Calculated properties

Cr2(SO4)3 [R-3] was studied in optB88-vdW (remark: in its own antiferromagnetic order), where its net spin moment equals 0.0 μB per atom. Within BLYP, LuCoC2 [Amm2] is found to have an enthalpy of formation of -0.3 eV/atom. Within r2SCAN+D4, C16 Zr2Ni [I4/mcm] is found to have an elastic tensor component C33 of 162 GPa, an elastic tensor component C44 of 24.7 GPa and an elastic tensor component C66 of 4.7 GPa. In the lab, it shows a C33 of 144.8 GPa (single crystal, 293 K), a C44 of 24 GPa (CuAl2 (C16) type) and a C66 of 9.66 GPa (single crystal, 293 K). Within DFT-PBE, C15 LaRu₂ [Fd3̄m, cubic] is found to have a volume of 19 A^3/atom. Experiment gives it a volume of 19.49 Å³/atom (diffraction). Within BLYP, FeGa₃ intermetallic [P4₂/mnm, tetragonal] is found to have a calculated band-gap energy of 0.6 eV. Within revPBE+D3, the lanthanum telluride LaTe₃ [Cmcm, orthorhombic] is found to have a longitudinal sound speed of 3.53 km/s, a transverse sound velocity vt of 2.02 km/s and a θD of 208 K. When it is measured, the Debye temperature is 180 K (from the low-temperature heat capacity, on a single crystal). Within DFT-PBE, the rubidium copper zirconium selenide RbCuZrSe₃ [Cmcm, orthorhombic] is found to have an enthalpy of formation of -1.1 eV/atom. Be [P6₃/mmc, hexagonal] was studied in DFT-HSE06, where its volume equals 8 A^3/atom. When it is measured, the volume is 8.11 Å³/atom (diffraction). Within DFT-PBE, NaCrSi₂O₆ [C2/c, monoclinic] is found to have a shear modulus (isotropic average) of 70.6 GPa, an aggregate Young's modulus of 177 GPa, a polycrystalline Poisson's ratio ν of 0.250, an elastic tensor component C11 of 204 GPa, an elastic tensor component C12 of 84.5 GPa and an elastic tensor component C13 of 54.4 GPa. Within r2SCAN+rVV10, spinel FeV₂O₄ (remark: in its own antiferromagnetic order) is found to have a net spin moment of 0.0 μB per atom. Experiment gives FeV2O4 (Fd-3m) a saturation moment per atom of 0.151 μB (spinel). B2 RuAl [Pm-3m] was studied in revTPSS, where its volume equals 13 A^3/atom. Experimentally, it has a volume of 13.39 Å³/atom (diffraction). Within r2SCAN+rVV10 with independent particles and G0W0's gap, orthorhombic GeS [Pnma] (on the r2SCAN+rVV10 structure) (remark: at long wavelengths) is found to have an index of refraction of 3.17 and an optical birefringence of 0.0637. When it is measured, the refractive index is 3.5 (single crystal, 298 K, zero-frequency limit, electronic part only). Within rev-vdW-DF2, zinc-blende HgSe [F-43m] is found to have a longitudinal sound speed of 2.83 km/s, a transverse sound velocity vt of 1.24 km/s and a θD of 132 K. Experimentally, it has a Debye temperature of 151 K (from elastic constants, 10 MHz pulse-echo elastic constants). the niobium bromide Nb₃Br₈ [R3̄m, rhombohedral] was studied in DFT-r2SCAN (remark: the highest polar mode's), where its zone-centre transverse optical phonon frequency equals 298 cm-1. Within r2SCAN+D4, ZnAs [Pbca] is found to have a volume of 19 A^3/atom. In experiments on ZnAs (Pbca), the volume is 19.49 Å³/atom (300 K, diffraction). Within DFT-HSE06, stannite Cu2ZnGeSe4 [I-42m] is found to have an enthalpy of formation of -0.5 eV/atom. Within vdW-DF2, ZnCr2O4 [Fd-3m] is found to have an elastic tensor component C33 of 235 GPa, an elastic tensor component C44 of 78.8 GPa and an elastic tensor component C66 of 78.8 GPa. Within vdW-DF-cx, LBO (LiB₃O₅) [Pna2₁, orthorhombic] is found to have a calculated band-gap energy of 6.5 eV. As measured, it has an optical gap of 8.0 eV (single crystal, absorption edge at 155 nm). Within vdW-DF2, the potassium lutetium tungsten oxide KLuW₂O₈ [C2/c, monoclinic] (remark: without LO-TO splitting) is found to have a maximum zone-center phonon frequency (no LO-TO splitting) of 875 cm-1. Within HSEsol, alpha-NiS is found to have a calculated band-gap energy of 1.9 eV. Experiment gives NiS (P63/mmc) a band gap of 0.15 eV (hexagonal NiAs-type, low-temperature phase, single crystal, optical reflectivity). Within RPA, NaCl-type CaSe (on the r2SCAN+rVV10 structure) is found to have a bulk modulus K of 53 GPa. In the lab, it shows a bulk modulus of 49 GPa (NaCl type, mean cation polyhedral modulus, equals crystal's by symmetry). Bi3(TeO6)(BO3) [P63] was studied in r2SCAN0, where its volume equals 14 A^3/atom. In experiments on Bi3(TeO6)(BO3) (P63), the volume is 13.97 Å³/atom (293 K, diffraction). Within BEEF-vdW, hcp Dy (remark: 4f moments left out) is found to have a net spin moment of 0.0 μB per atom. Experiment gives Dy (P63/mmc) a saturation moment per atom of 10 μB. Within rVV10, the thorium selenide Th₂Se₅ [Pbcn, orthorhombic] is found to have a unit-cell parameter a of 8.129 Å, a length of lattice vector b of 10.863 Å and a c lattice constant of 8.131 Å. Measurements on it find a = 7.922, b = 10.716, c = 7.938 Å (diffraction, on the paper's own axes). the thallium telluride Tl₂Te₃ [Cc, monoclinic] was studied in PBE0, where its unit-cell parameter a equals 12.109 Å, its length of lattice vector b equals 6.847 Å, its c lattice constant equals 10.589 Å and its β angle equals 122.01 °. Within DFT-PBEsol, Cu3Au-type HfRh₃ is found to have a volume of 15 A^3/atom. Measurements on it find a volume of 14.96 Å³/atom (diffraction). alpha-MnMoO₄ was studied in vdW-DF2, where its unit-cell parameter a equals 10.687 Å, its length of lattice vector b equals 9.701 Å, its c lattice constant equals 7.257 Å and its β angle equals 106.15 °. In the lab, it shows a = 10.469, b = 9.516, c = 7.143 Å (single crystal, single-crystal X-ray diffraction, on the paper's own axes). MgCu2-type NdPt₂ was studied in vdW-DF-cx, where its unit-cell parameter a equals 7.710 Å. When NdPt2 (Fd-3m) is measured, a = 7.694 Å (C15 Cu2Mg type). Within DFT-PBEsol, C15 YFe₂ [Fd3̄m, cubic] is found to have a volume of 15 A^3/atom. the europium cadmium phosphide EuCd₂P₂ [P3̄m1, trigonal] was studied in HSE06+D3, where its calculated minimum vertical gap between the valence and conduction bands equals 1.04 eV. Experiment gives it a band gap of 1.23 eV (4 K, infrared transmission edge). TmPO4 [I41/amd] was studied in BLYP, where its shear modulus (isotropic average) equals 66.7 GPa, its aggregate Young's modulus equals 172 GPa, its polycrystalline Poisson's ratio ν equals 0.288, its elastic tensor component C11 equals 246 GPa, its elastic tensor component C12 equals 26.1 GPa and its elastic tensor component C13 equals 92.7 GPa. Measurements on it find a Young's modulus of 162 GPa (polycrystal, 98% dense) and a Poisson's ratio of 0.303 (polycrystal, 98% dense). monoclinic PbCrO₄ was studied in optB88-vdW, where its calculated band-gap energy equals 1.8 eV. Experimentally, PbCrO4 (P21/c) has a band gap of 2.3 eV.